Simulation summary

crystal & space group & functional & result & experimental value \\
\hline
monoclinic CsAuO$_{2}$ & C2/c & hybrid DFT (HSE06) & computed direct band gap 3.57 eV & - \\
rhombohedral YI$_{9}$ & R$\bar{3}$c & hybrid DFT (HSE06) & computed direct band gap 2.31 eV & - \\
monoclinic BeZnB$_{4}$C$_{4}$ & Pm & hybrid DFT (HSE06) & computed direct band gap 1.84 eV & - \\
InAsS4 & I-4 & hybrid DFT (HSE06) & computed direct band gap 3.36 eV & - \\
KHfO2F & P4/mmm & hybrid DFT (HSE06) & computed direct band gap 5.28 eV; ρ$_{calc}$ 6.23 g cm⁻³ & - \\
orthorhombic LiZnN & Pnma & hybrid DFT (HSE06) & computed direct band gap 1.94 eV; ρ$_{calc}$ 4.88 g cm⁻³; formation energy ΔE$_{cp}$ relative to the most competing phases 41 meV per atom & LiZnN (F-43m): band gap = 1.91 eV (at an unstated temperature); LiZnN (antifluorite type, F-43m): density = 4.61 g/cm³ \\
tetragonal Mg$_{2}$SbN$_{3}$ & P4$_{2}$/mnm & hybrid DFT (HSE06) & computed direct band gap 2.72 eV & - \\
orthorhombic ThSe$_{2}$ & Pnma & HSEsol & computed direct band gap 1.04 eV; ρ$_{calc}$ 8.71 g cm⁻³ & density = 8.5 g/cm³ (PbCl2 type, X-ray density, X-ray diffraction) \\
triclinic NaH$_{2}$BCO$_{5}$ & P$\bar{1}$ & hybrid DFT (HSE06) & computed direct band gap 7.29 eV & - \\
silicane (SiH) & P-3m1 & DFT (r2SCAN) & computed direct band gap 2.54 eV & - \\
tetragonal Li$_{2}$MgS$_{2}$ & P$\bar{4}$m2 & r2SCANh & computed direct band gap 4.45 eV; ρ$_{calc}$ 1.87 g cm⁻³; formation energy ΔE$_{cp}$ relative to the most competing phases 74 meV per atom & - \\
LuBiSe3 & Pnma & hybrid DFT (HSE06) & computed direct band gap 2.10 eV & - \\